TaHf in Pm-3m, #221, -0.75% (001) biaxial strain | LDA (VWN) | density of states within about 0.2 eV of the Fermi level: 1.804 states/eV per atom | mean Fermi velocity: 4.425 10⁵ m/s
Al4Cu2Ir in Cmmm, #65, under an applied pressure of 4.5 GPa | PET-OMAD-S (machine-learned potential) | volume: 13.8 Å³ per atom
InAg2Au2 in C2/c, #15 | DFT-HSE06 | theoretical band gap: 0.00 eV
NiCaGe2 in Cmcm, #63 | PBEsol+DMFT | largest lasting moment of a d shell in the paramagnet: 0.045 μB | largest instantaneous moment of a d shell: 0.961 μB | mass enhancement of the quasiparticles: 1.103
RuMg2H6 in Fm-3m, #225, +2% uniaxial deformation along [111] | DFT-PBEsol | mean electron mass: 0.71 electron masses
PdS6Br2 in P-1, #2, -0.5% uniaxial deformation along [001] | r²SCAN+rVV10 | lattice constant a: 4.273 Å | lattice constant b: 7.244 Å | lattice constant c: 7.661 Å | density: 3.589 g/cm³ | mean distance to the nearest neighbour: 2.177 Å | shortest distance from S to its first shell of neighbours: 2.041 Å
CrB-type scandium monosilicide, +2% (100) biaxial strain | DFT-r2SCAN | longest distance from Sc to its first shell of neighbours: 2.969 Å | strain normal to the (100) plane: -1.331 %
Ru2LiP in Cmcm, #63 | PBEsol+DMFT | largest lasting moment of a d shell in the paramagnet: 0.080 μB | largest instantaneous moment of a d shell: 1.463 μB | mass enhancement of the quasiparticles: 1.169
In3Au4Mn in I4/mmm, #139 | WC (remark: doubtful: it includes the strain energy of another functional's geometry) | energy of formation: -0.09 eV per atom
N in C2/m, at 1.5 GPa | GLLB-SC | theoretical band gap: 10.79 eV [lab value: N2 (Pa-3): optical gap 8.5 eV (film, 6 K, VUV absorption)]
Co3Si in P63/mmc, #194, +1% uniaxial deformation along [0001] | DFT-r2SCAN | mean transverse strain: -0.223 %
KClF6 in R-3m, #166 | SCAN (remark: doubtful: it includes the strain energy of another functional's geometry) | energy of formation: -1.29 eV per atom
hexagonal GeSb4Te7 in P-3m1 | B1WC | theoretical smallest direct gap: 0.799 eV
Ti6Y2N in P-3m1, on the lattice of Ti6In2N | DFT (LDA) (remark: doubtful: the average over energy may be far from the value at the Fermi level itself, and can even change the other way) | density of states within about 0.2 eV of the Fermi level: 1.103 states/eV per atom
In6WO12 in R-3, +3.6% uniaxial strain along [0001] | DFT-r2SCAN | mean electron mass: 0.26 electron masses
InFe3 in P63/mmc, #194 | SevenNet-0 (machine-learned potential) | elastic constant C44: 32.58 GPa | Poisson's ratio (Hill average): 0.384 | longitudinal speed of sound in a polycrystal: 4.002 km/s | transverse speed of sound in a polycrystal: 1.736 km/s | elastic Debye temperature: 240.5 K